Calculated properties

## bcc Ta
EAM (force field) results
bulk modulus: 192 GPa
expt.: bulk modulus = 194 GPa (bcc, ultrasonic measurement)